SnNa2GeCl6 (R3) by mBEEF → mean atomic volume 30.9 Å3/atom
AlTi2 (P-62m) by PET-OMat-S (machine-learned potential) → mean atomic volume 16.9 Å3/atom
K2LiAlH6 (Fm-3m), +0.8% biaxial strain in the (001) plane by r2SCAN → mean atomic volume 11.9 Å3/atom
Li2RbCsSe2 (P4mm) by r2SCAN → mean atomic volume 28.0 Å3/atom
chalcopyrite silver gallium diselenide (I-42d) by r2SCAN+D3(BJ) → mean atomic volume 24.5 Å3/atom; vs measured: volume 24.26 Å³/atom (diffraction)
NiVAs (P-62m) by MACE-MPA-0 (machine-learned potential) → mean atomic volume 13.1 Å3/atom
Pt5PdCo2 (I4/mmm), -1.2% axial strain in the [001] direction by MACE-MPA-0 (machine-learned potential) → mean atomic volume 14.6 Å3/atom
InSb3Se3Te3 (Pm) by BEEF-vdW → mean atomic volume 32.1 Å3/atom
Al4P3As (R3m), -0.5% biaxial strain in the (0001) plane by GFN1-xTB (tight binding) → mean atomic volume 21.3 Å3/atom
GaZn2AgSe4 (I-42m), -1.2% axial strain in the [110] direction by HSE06 → mean atomic volume 24.0 Å3/atom
AlGaSb2 (Pmc21) by PET-MAD-S 1.6+D3(BJ) (machine-learned potential) → mean atomic volume 28.8 Å3/atom
GaIn2P2Sb (I-4m2), 1 GPa by r2SCAN → mean atomic volume 26.2 Å3/atom
PtSSe (Pmn21) by rVV10 → mean atomic volume 21.3 Å3/atom
AlZr2C (R-3m) by HSE06 → mean atomic volume 17.2 Å3/atom
kesterite copper zinc tin selenide by PET-OMAD-S (machine-learned potential) → mean atomic volume 22.6 Å3/atom; vs measured: Cu2ZnSnSe4 (I-42m): volume 22.93 Å³/atom (diffraction)
GaAl2B2P5 (Cm), +4.5% axial strain in the [010] direction by HSE06 → mean atomic volume 17.0 Å3/atom